Calculated properties

NaK2P (Fm-3m); DFT-HSE06; calculated lowest direct bandgap: 0.966 eV
CdSnTeO6 (P312); DFT-PBEsol; calculated lowest direct bandgap: 1.766 eV
Mg2CdZn2Se5 (R3m), in the Mg2CdZn2S5 lattice; PBEsol0; calculated lowest direct bandgap: 3.365 eV
LuAlSi2O7 (C2); DFT-HSE06; calculated lowest direct bandgap: 6.757 eV
NaO (P63/mmc), at 3 GPa; DFT-PBEsol; calculated lowest direct bandgap: 1.979 eV
3R-molybdenum diselenide, uniaxial strain ∥ [1-100]: +1.5%; GFN1-xTB (tight binding); calculated lowest direct bandgap: 1.146 eV; vs experiment: unstrained MoSe2 (P63/mmc): smallest direct gap 1.42 eV (bulk)
NaScO2 (R3m); B3PW91; calculated lowest direct bandgap: 6.709 eV
Cs2LiSbBr6 (Fm-3m); evGW0@PBEsol; calculated lowest direct bandgap: 4.274 eV
Mo3WO12 (Cm), 2 GPa; DD-r2SCANH; calculated lowest direct bandgap: 2.867 eV
bismuth sulfobromide (P21/m); evGW0@r2SCAN; calculated lowest direct bandgap: 3.071 eV; vs experiment: BiSBr (Pnma): smallest direct gap 2.03 eV (film, photothermal deflection spectroscopy)
K2CuIrH6 (P-3m1); rev-vdW-DF2; calculated lowest direct bandgap: 1.807 eV
silica (C2221), uniaxial strain ∥ [001]: +4.5%; DFT-PBEsol; calculated lowest direct bandgap: 5.556 eV; vs experiment: unstrained SiO2 (P42/mnm): optical gap 8.75 eV (single crystal, 290 K, optical absorption threshold)
Hf3SnO8 (I-42m), under biaxial strain of +1.2% in the (001) plane; mBEEF; calculated lowest direct bandgap: 4.051 eV
BeZn3Te4 (P-4m2); DD-RSH-CAM; calculated lowest direct bandgap: 2.971 eV
YZnPO (R-3m); DFT-HSE06; calculated lowest direct bandgap: 2.109 eV
AlB2N3 (Cm), under biaxial strain of +1% in the (001) plane; PBEsol0; calculated lowest direct bandgap: 5.244 eV